crystal  space group  system  theory  V/N [Å^3/atom]  experimental value
ScInGa2O6  Cm, #8  -  revPBE  12.6  -
Ag3Zn3Ga2  P-6m2  -  MACE-MPA-0 (machine-learned potential)  16.6  -
Bi2RuFeO6  R3  -3% biaxial strain in the (0001) plane  SevenNet-l3i5 (machine-learned potential)  12.6  -
CuAu-ordered Ga2PAs  -  -  r2SCAN  21.5  -
InCu7O4  C2/m, #12  -  MACE-MPA-0 (machine-learned potential)  14.4  -
CePbIn2O6  R32  -  SevenNet-0 (machine-learned potential)  14.4  -
Ga2AlC2  I4/mmm  -  PBEsol  11.9  -
SrGa2 (strontium digallide)  P6/mmm, #191  -  PET-OMAD-S (machine-learned potential)  25.0  -
CaZn2P2  P-3m1, #164  ε_biax = +1% in the (0001) plane  SCAN  19.1  unstrained CaZn2P2 (P-3m1): volume 19.31 Å³/atom (diffraction)
alpha-germanium telluride  -  -  LDA  26.1  GeTe (Fm-3m): volume 27.16 Å³/atom (diffraction)
Au (gold)  Im-3m, #229  -  optB86b-vdW  17.5  Au (Fm-3m): volume 16.88 Å³/atom (293 K, diffraction)
CuPt-ordered GaAlAs2  -  +1.5% [0001] uniaxial strain  CHGNet 0.3.0 (machine-learned potential)  23.7  -
Mg2BiVO6  Cmcm, #63  -  PBE+U  13.9  -
ZrTi3Si4  Pmm2, #25  -  PBEsol  15.2  -
Cd2SSe  Cm, #8  -  r2SCAN  27.2  -
Sr2AlTaO6 (strontium aluminum tantalate)  P4/mmm, #123  -1% [100] uniaxial strain  PET-MAD-S 1.6 (machine-learned potential)  11.9  -
In2AlP2As  P3m1, #156  -  PBE  25.4  -
Ba2SnTiO6  P4mm, #99  -  MACE-MPA-0 (machine-learned potential)  14.0  -
W5Mo2  C2/m, #12  -  PBE  16.1  -
Cd4S3Se  P3m1  -  PET-OMat-S (machine-learned potential)  27.1  -
LiBeSb  P63mc  -  PBEsol+D3(BJ)  15.6  volume 16.78 Å³/atom (diffraction)
Pd2SnSi  Pmn21, #31  -  rev-vdW-DF2  17.7  -
InGaP2  P3m1  -  PET-OMat-S (machine-learned potential)  23.6  -
NiAs-type SnCu  -  +2.25% [0001] uniaxial strain  PBE  19.6  unstrained SnCu (P63/mmc): volume 19.33 Å³/atom (diffraction)